ordered Sc0.8In0.2N [C2/m]
functional: GGA-PBEsol
electron effective mass: 0.41 electron masses

WMoS2Se2 [P-6m2]
functional: r2SCAN+D3(BJ)-ATM
lowest optical phonon at the zone centre (negative if imaginary): 23.39 cm⁻¹

PdLi2 [P6/mmm]
functional: GGA-PBE
density of states within about 0.2 eV of the Fermi level: 0.245 states/eV per atom
mean Fermi velocity: 8.333 10⁵ m/s

CeS [Fm-3m]
functional: MACE-MPA-0 (machine-learned potential)
volume: 23.1 Å³ per atom
measured: volume 24.11 Å³/atom (diffraction)

ordered Ge0.5Si2.5N4 [Pm]
functional: AM05
electron effective mass: 0.49 electron masses

ZnIn2S4 [P63mc], -3% uniaxial strain along [1-100]
functional: r2SCAN+rVV10
calculated smallest direct gap: 0.391 eV
measured: unstrained ZnIn2S4 (hexagonal, P63mc): band gap 2.4 eV (powder, UV-vis diffuse reflectance)

MnCaS2 [I4_1/amd]
functional: GGA-PBE
magnetic moment: 0.00 μB per atom

Sn2Cs2Cl3I3 [Pmmm]
functional: GGA-PBE
formation energy: -1.24 eV per atom